* Bi3Na in Pmmm, no. 47: r²SCAN+rVV10 formation energy -0.1 eV per atom
* Po5Te4I in R-3m, no. 166: r²SCAN+rVV10 formation energy 0.0 eV per atom
* ThBeN2 in R-3m, no. 166: r²SCAN+rVV10 formation energy -1.5 eV per atom
* Cu3GeTe2 in P63/mmc: r2SCAN meta-GGA formation energy 0.0 eV per atom
* GaPd2NiTe2 in P63/mmc, no. 194: r2SCAN meta-GGA formation energy -0.4 eV per atom
* CdZnAl4O8 in F-43m: r2SCAN meta-GGA formation energy -2.8 eV per atom
* Sr3Ag8TiNb3O13 in P4/nmm: r²SCAN+rVV10 formation energy -2.2 eV per atom
* POF3 in P-3m1: r²SCAN+rVV10 formation energy -2.7 eV per atom
* Ba2HgB2O6 in Pbca, no. 61: r²SCAN0 formation energy -2.5 eV per atom
* TaTiSrKO6 in F-43m, no. 216: r2SCAN meta-GGA formation energy -3.2 eV per atom
* Bi2Co2TaSc in I-42d, no. 122: DFT (PBEsol) formation energy -0.3 eV per atom
* AlNa6As3 in P63/m, no. 176: r2SCAN meta-GGA formation energy -0.6 eV per atom
* Zr4O5N2 in C2/c, no. 15: r2SCAN meta-GGA formation energy -3.1 eV per atom
* ReK2N3 in Cmcm, no. 63: r²SCAN+rVV10 formation energy -0.4 eV per atom
* SnCu6O3 in R-3, no. 148: r2SCAN meta-GGA formation energy -0.6 eV per atom
* NaCoMnGeO6 in P312: r2SCAN meta-GGA formation energy -1.8 eV per atom
* TiPbBa2O6 in Pmc21, no. 26: r2SCAN meta-GGA formation energy -2.6 eV per atom
* Co2(TeO3)Cl2 in P21/m: r²SCAN+U+rVV10 formation energy -1.2 eV per atom
* Rh3IrS6 in P-1: r²SCAN+rVV10 formation energy -0.6 eV per atom
* Zn3CdO4 in P-4m2, no. 115: HSE06 hybrid DFT formation energy -1.4 eV per atom
* SnZnCd2Cs2Sb4 in P42/mcm, no. 132, without spin polarization: HSE06 hybrid DFT formation energy -0.3 eV per atom
* 2H-MoSe2: optB86b-vdW formation energy -0.7 eV per atom; vs experiment: formation enthalpy = -234.2 kJ/mol, or -0.8091 eV/atom (powder, 298.15 K, fluorine-combustion calorimetry)
* Ni3CuO4 in I4/mcm, no. 140: r²SCANh formation energy -1.3 eV per atom
* Bi4Cu3ThLaBa in Cc, no. 9: r²SCAN+rVV10 formation energy -0.7 eV per atom